BaMnO3 (barium manganite) in P6_3mc was studied in r2SCANh, where its calculated bandgap energy equals 3.7 eV.
Within PBE0, fluorite-type strontium chloride is found to have a calculated bandgap energy of 7.3 eV. Experiment gives it a band gap of 7.5 eV (Cl K and L2).
CaI2 (calcium iodide) in P-3m1 was studied in SCAN, where its calculated bandgap energy equals 4.1 eV. Experimentally, CaI2 (P-3m1) has a band gap of 6.0 eV.
K2EuGeSe5 in P2_1/c was studied in PBE (remark: it relaxed far from the starting structure), where its calculated bandgap energy equals 0.1 eV. When it is measured, the band gap is 1.84 eV (monoclinic).
Within PBE, Cd2Re2O7 in Fd-3m is found to have a calculated bandgap energy of 0.0 eV. In the lab, it shows a band gap of 0 eV (pyrochlore, a metal, no gap).
Within HISS, gamma-Ge3N4 in Fd-3m (on the r2SCAN structure) is found to have a calculated bandgap energy of 4.0 eV.
yttrium gallium garnet (Y3Ga5O12) (based on the r2SCAN crystal structure) was studied in CAM-B3LYP, where its calculated bandgap energy equals 8.5 eV. In experiments on it, the band gap is 6.6 eV (garnet, 298 K).
FeBr2 in P-3m1 was studied in r2SCAN0, where its calculated bandgap energy equals 4.3 eV.
cadmium chromium sulfide thiospinel (based on the r2SCAN crystal structure) was studied in HLE17, where its calculated bandgap energy equals 1.1 eV. Experiment gives it an optical gap of 1.6 eV (spinel, 300 K, approximate).
Within HSE06, corrected for spin-orbit coupling, mohite (dicopper tin trisulfide) is found to have a calculated bandgap energy of 0.8 eV.
Y2Mo4O15 in P2_1/c (based on the r2SCAN crystal structure) was studied in G₀W₀@r2SCAN, where its calculated bandgap energy equals 5.7 eV. In experiments on it, the band gap is 3.5 eV (monoclinic, powder, UV-vis diffuse reflectance).
cubic GeTe in Fm-3m was studied in PBE0, where its calculated bandgap energy equals 0.9 eV. As measured, GeTe (R3m) has an optical gap of 0.5 eV.